Computed values

| formula | symmetry | system | lab value | method | remark | result |
|---|---|---|---|---|---|---|
| MnZnS₂ | Cm | +0.75% biaxial strain parallel to (001) | - | DFT (PBE) | - | largest on-site spin moment 4.154 Bohr magnetons |
| La₂FeScO₆ | P4/mmm | - | - | r2SCAN meta-GGA | doubtful | largest on-site spin moment 3.282 Bohr magnetons |
| TaTe₂ | R3̄m | -3% strain applied along the [112̄0] axis | unstrained TaTe2 (C2/m): volume 26.32 Å³/atom (diffraction) | PBE+D3(BJ) | - | V/N 25 Å³ per atom |
| hcp Sc | - | at p = 1.5 GPa | - | DFT (PBEsol) | - | volume strain ε_V -2.486 % |
| Na₂PNO₆ | Pm | - | - | DFT (PBEsol) | - | heat of formation -1.5 eV/atom |
| Ge₇C₅ | R3 | - | - | DFT-LDA | - | calculated direct band gap 0.691 eV |
| WP | P6̄m2 | - | WP (MnP type, Pnma): density 12.06 g/cm³ (direct density measurement) | DFT (PBEsol) | - | a 3.212 Å; cell parameter along the c axis 3.195 Å; crystallographic density D_x 12.49 g/cc; average nearest-neighbor distance 2.448 Å; shortest center-to-vertex distance in the P coordination polyhedron 2.448 Å; first-shell P bond distance (max.) 2.448 Å |
| Au₂AgCu | Fm3̄m | - | - | PET-OMat-S (machine-learned potential) | - | softest optical mode frequency at q = 0 (negative if unstable) 84.15 1/cm |
| LiAsI₄ | C2/m | - | - | r²SCAN+D3(BJ) | without LO-TO splitting | highest-frequency Γ mode without LO–TO splitting 252 1/cm |
| MnFe₃ | P6̄m2 | - | - | DFT (PBE) | doubtful: it includes the strain energy of another functional's geometry | energy relative to the Cmmm phase 111.0 meV per atom |
| Y3Ni3Sb4 | I-43d | - | - | DFT (PBE) | - | V/N 21 Å³ per atom |
| AuBiCl4 | Cmmm | at 3 GPa | - | PBE+D3(BJ) | - | a 8.684 Å; b 9.203 Å; cell parameter along the c axis 3.963 Å; crystallographic density D_x 5.744 g/cc; average nearest-neighbor distance 2.648 Å; shortest center-to-vertex distance in the Au coordination polyhedron 2.599 Å |